| Compound | Symmetry | Case | Functional | Remark | Result | experimental value |
|---|---|---|---|---|---|---|
| AlO$_{3}$Sc | C2/m | - | MACE-MPA-0+D3(BJ) (machine-learned potential) | - | bulk modulus 164 GPa | AlO3Sc (Pnma): bulk modulus = 218 GPa (isothermal equation of state from diffraction to 5.2 GPa) |
| Bi$_{2}$SSb$_{2}$SeTe$_{4}$ | Cm | - | MACE-MPA-0 (machine-learned potential) | - | bulk modulus 15 GPa | - |
| HfSn | R$\bar{3}$m | (11$\bar{2}$0)-oriented surface, film 6.4 angstroms in thickness | PET-MAD-S 1.6 (machine-learned potential) | - | surface energy 1.32 J/m² | - |
| CaBi2 | Cmcm | (001) surface, 6.8 Å film | r²SCAN+D3(BJ) | - | density of states within about 0.2 eV of the Fermi level 0.895 states/eV per atom | - |
| Al$_{3}$As$_{2}$P | P3m1 | (11$\bar{2}$0)-oriented surface, film 7.9 angstroms in thickness | DFT (r2SCAN) | - | mean distance to the nearest neighbour 2.381 Å; distance between the film's outermost nuclei 6.502 Å; shortest distance between two atoms 2.315 Å | - |
| Cr2Cl3Br3 | - | sheet | DFT (LDA) | doubtful | electron affinity 4.73 eV | - |
| C$_{2}$SiTi | P3m1 | neutral C vacancy (site 6 of 8), 48 atoms per supercell | DFT-PBE | - | mean outward shift of the defect site's first shell of neighbours -0.033 Å; largest shift of a host atom 0.078 Å | - |
| BaO$_{6}$PbSrTi | Cm | - | DFT-PBEsol | - | volume 13.6 Å³ per atom | - |
| AgCu$_{2}$Ni | P2$_{1}$/m | - | DFT-PBEsol | - | density of states within about 0.4 eV of the Fermi level 0.592 states/eV per atom | - |
| NbS$_{2}$Se$_{2}$W | P3m1 | neutral Se vacancy (next to 3 W), 24 atoms per supercell | PBE+D3(BJ) | - | mean outward shift of the defect site's first shell of neighbours -0.055 Å; largest shift of a host atom 0.067 Å | - |
| Al$_{3}$GaPSb$_{3}$ | Pm | - | r²SCAN+rVV10 | doubtful: it includes the strain energy of another functional's geometry | formation energy -0.27 eV per atom | - |
| rocksalt CNb | - | - | DFT-PBEsol | doubtful | density of states within about 0.4 eV of the Fermi level 0.364 states/eV per atom | - |